With DFT (PBEsol), we obtain for Al2In4P5Sb (Pm, monoclinic) (remark: doubtful: the gap is so narrow that the bands may be inverted) a hole mass (harmonic mean over directions) of 0.168 m_e.
Calculations on BiSbO4 (Cmmm) (+2.4% uniaxial strain along [001], other dimensions held) with HSE06@PBE yield a theoretical band gap of 1.7 eV.
Calculations on MgZnO2 (R3m) (+2% biaxial strain in the (10-10) plane) with GW (G0W0 from PBE) yield a theoretical smallest direct gap of 3.034 eV. Experiment gives MgZnO2 (alloy, P63mc) a band gap of 4.5 eV (film).
With HSE06@PBE, we obtain for GeO4Si (Pc, monoclinic) (ε_[010] = +1.5%, uniaxial) a theoretical smallest direct gap of 6.191 eV.
With r2SCAN meta-GGA, we obtain for InNbO4 (P-4m2, tetragonal) (under 2 GPa) an electron effective mass of 0.74 m_e.
Calculations on an ultrathin sheet of Se3TeV2 with DFT (PBE) (remark: doubtful) yield an ionization potential of 5.1 eV.
Calculations on Al8Au4Y (I4/mmm, tetragonal) with DFT (PBEsol) (remark: doubtful: it includes the strain energy of another functional's geometry) yield a formation energy of -0.4 eV/atom.
With TPSS, we obtain for Se5TaV (Pm, monoclinic) (lattice fixed to that of TaNbSe5) a magnetic moment of 0.3 μB/atom.
Calculations on AlHf (P-6m2, hexagonal) (ε_[1-100] = +1%, uniaxial) with vdW-DF-cx yield a density of states within about 0.2 eV of the Fermi level of 1.087 states/eV per atom, a mean Fermi velocity of 3.737 10⁵ m/s, an energy relative to the unstrained cell of 0.329 meV/atom and a uniaxial stress, positive in tension of 0.614 GPa.
Calculations on AlC2Nb3 (P63/mmc, hexagonal) (ε = -1.5% along [0001], all other strain components zero) with MACE-MPA-0 (machine-learned potential) yield an energy relative to the unstrained cell of 3.494 meV/atom and a uniaxial stress, positive in tension of -5.477 GPa.
Calculations on BaBr5ClCs2Sn (Amm2, orthorhombic) with PBE+D3 (remark: doubtful) yield an electron effective mass of 0.30 m_e.
Calculations on Pt2S7SeSn2 (P3m1, trigonal) (ε_biax = -0.75% in the (0001) plane) with DFT-LDA yield a hole mass (harmonic mean over directions) of 1.377 m_e.
Calculations on HfS8TiZr2 (C2/m, monoclinic) with RPBE yield a theoretical smallest direct gap of 0.216 eV.
Calculations on rock-salt OSr (Fm-3m, cubic) with DFT (PBEsol) yield a shear modulus (Hill average) of 59.46 GPa, a Young's modulus (Hill average) of 147.3 GPa, an elastic constant C11 of 185.5 GPa, an elastic constant C12 of 47.95 GPa and an elastic constant C44 of 53.95 GPa. Experiment gives OSr (Fm-3m) a shear modulus of 58.7 GPa (300 K, Hill average of single-crystal elastic constants), a Young's modulus of 143 GPa (cubic, polycrystal, 293 K), a C11 of 160.1 GPa (cubic, single crystal, 300 K), a C12 of 43.5 GPa (cubic, single crystal, 300 K) and a C44 of 59 GPa (cubic, single crystal, 300 K).
With MEAM (force field), we obtain for FeMnNi2 (I-4m2, tetragonal) (ε_biax = +3.6% in the (001) plane) (remark: not the ground state) an energy relative to the unstrained cell of 15.94 meV/atom and a mean in-plane stress, positive in tension of 5.318 GPa.
With DFT (PBE), we obtain for AsIn2P (P-4m2, tetragonal) (ε_biax = +1% in the (110) plane) (remark: without LO-TO splitting) a highest zone-center phonon of 276 cm-1.
Calculations on MoSi2-type Al2Os (+1.6% (001) biaxial strain, out-of-plane dimension fixed) with PET-OMAD-S (machine-learned potential) (remark: without LO-TO splitting) yield a highest zone-center phonon of 435 cm-1.
Calculations on O3SrTi (P4mm, tetragonal) with GLLB-SC (remark: doubtful) yield a hole mass (harmonic mean over directions) of 1.312 m_e.
With DFT (PBEsol), we obtain for a sheet of Sn3GeS8 (+1% uniaxial strain along a shortest lattice vector) (remark: doubtful) a hole mass (harmonic mean over directions) of 0.417 m_e.
Calculations on CaCoFeP2 (I-4m2, tetragonal) with DFT (PBEsol) yield a density of states within about 0.2 eV of the Fermi level of 0.560 states/eV per atom.
Calculations on AgO2Sc (I41/amd, tetragonal) with DFT-LDA (remark: doubtful: it includes the strain energy of another functional's geometry) yield a formation energy of -2.3 eV/atom.
With BLYP, we obtain for B2 AuZn (Pm-3m, cubic) (remark: without LO-TO splitting) a highest zone-center phonon of 92 cm-1.
Calculations on MgPbSSe (P3m1, trigonal) with PET-OMat-S (machine-learned potential) yield a volume of 31 Å³/atom.
With DFT (PBEsol), we obtain for MoSi6Ta2 (Immm, orthorhombic) a density of states within about 0.2 eV of the Fermi level of 0.276 states/eV per atom.